Computed values

r2SCAN gives intermetallic Ca2FeNi16 (space group R3m, no. 160) an average volume per atom of 12.4 Å³/atom.

DD-RSH-CAM, as a correction to r2SCAN+rVV10 predicts that the (0 0 1) facet of BaLu2O4 (barium lutetium oxide) (space group Pnma, no. 62) (remark: about 1.8 eV less on a face of like energy) has a DD-RSH-CAM ionization potential of 6.47 eV and a DD-RSH-CAM electron affinity of 0.44 eV.

r2SCAN predicts that YbCl2 (ytterbium chloride) (space group Pbca, no. 61) has an average volume per atom of 24.8 Å³/atom. In the lab, YbCl2 (Pbca) shows a volume of 25.61 Å³/atom (diffraction).

a fit to the RPA's screening (on r2SCAN's bands) predicts that Ra5Ga6O14 (radium gallium oxide) (space group Cmc2_1, no. 36) has a screening parameter of 1.33 Å⁻¹.

r2SCAN gives Th2Re2Si2C (space group C2/m, no. 12) a density ρ of 11.57 g/cm^3, a decomposition energy ΔE_d (compound minus competing phases) of -77 meV/atom, a cohesive energy per atom of 6.88 eV per atom and an electronic density of states at the Fermi level N(E_F) of 0.27 per eV per atom.

r2SCAN+rVV10 predicts that YMoO3 (space group Pnma) has an enthalpy of formation of -2.86 eV per atom.

r2SCAN predicts that Ba4Zr3O10 (barium zirconium oxide) (space group I4/mmm, no. 139) has an average volume per atom of 15.7 Å³/atom.

r2SCAN+rVV10 gives La4SnI5 (lanthanum tin iodide) (space group C2/m, no. 12) a compression modulus of 23 GPa.